r2SCAN run on monoclinic BHf3N4Sc2 [C2/m, monoclinic] finished: atomic volume = 12.0 Å³ per atom
r2SCAN, against HSE06's band edges run on MgCd3O4 [P-43m], interstitial Ni finished: energy separation between the deepest defect level and the nearest band edge = 0.28 eV
r2SCAN run on InNb3O9 [P21] finished: magnetization M = 0.00 μ_B/atom
the study of adsorption in HSE06+D4 (starting from r2SCAN's structures) run on orthorhombic La3P4Pd4 [Immm, orthorhombic], (107) surface finished: H* adsorption energy ΔE_ads (hybrid DFT, HSE06+D4) = -1.11 eV, S* adsorption energy ΔE_ads (hybrid DFT, HSE06+D4) = -2.63 eV, ΔE_H* − ΔE_S* at the HSE06-D4 level = 1.52 eV
r2SCAN run on hexagonal N6Nb5 [P63/mcm, hexagonal], dilute Ir solute finished: ΔH_sol(Ir) = 2.67 eV, solution enthalpy ΔH_sol of Ir at the solid solubility limit = 2.94 eV, change in supercell volume due to one Ir atom = -0.6 Å³
r2SCAN run on orthorhombic MgS4Zn3 [Pmn21, orthorhombic], (230) surface finished: surface energy σ = 0.53 J/m^2
the study of a defect (r2SCAN, against HSE06's band edges) run on In4GeS4 [Pa-3], interstitial Zn finished: E_form (mid-gap Fermi level, growth conditions favoring the defect) = 0.32 eV, ΔE_f of the interstitial (E_F at mid-gap, μ of the pure element) = -0.19 eV
HSE06 run on monoclinic Ag2O4SiZn [Pc, monoclinic] finished: computed direct band gap = 2.30 eV, density ρ = 5.87 g/cm³, energy above the convex hull of competing phases = 12 meV per atom
r2SCAN+rVV10 run on cubic Al16Pd7Zr6 [Fm-3m, cubic] finished: shear elastic modulus = 92 GPa, Young's modulus (Y) = 227 GPa
r2SCAN run on monoclinic Cu2Mn3O8 [C2/m, monoclinic], (100) surface (remark: on (100), next to Cu and O) finished: r2SCAN activation energy for dissociation of adsorbed H2 = 0.62 eV, activation barrier E_a for dissociative adsorption of H2(g) calculated with the r2SCAN functional = 0.525 eV, r2SCAN dissociative adsorption energy of H2 (adjacent fragments) = 0.04 eV, transition-state energy E_TS for dissociative adsorption of H2 (r²SCAN) = 0.52 eV
r2SCAN+rVV10 run on orthorhombic Bi2Sr [Cmcm, orthorhombic], (131) surface finished: WF = 3.74 eV
r2SCAN run on rhombohedral Co4LaTh [R3m, rhombohedral] finished: density ρ = 10.21 g/cm³, energy above the convex hull of competing phases = 107 meV per atom, crystal binding energy relative to isolated atoms = 4.78 eV per atom, density of states at the Fermi energy = 0.52 per eV per atom
the study of doping limits (r2SCAN+rVV10, against HSE06's band edges) run on orthorhombic MgS3Zn2 [Cmc21, orthorhombic] finished: E_C − E_F at the n-type doping limit = 0.37 eV, p-type pinning energy relative to the VBM = -0.06 eV
r2SCAN run on tetragonal C2Y [I4/mmm, tetragonal] finished: atomic volume = 13.9 Å³ per atom; vs experiment: volume 13.95 Å³/atom (diffraction)
r2SCAN run on orthorhombic Co3Pt3Ti2 [Pmmm, orthorhombic] finished: magnetization M = 0.34 μ_B/atom
G0W0@r2SCAN run on tetragonal Ga2O6Sr3 [I4/mmm, tetragonal] finished: bandgap calculated with G0W0 = 3.41 eV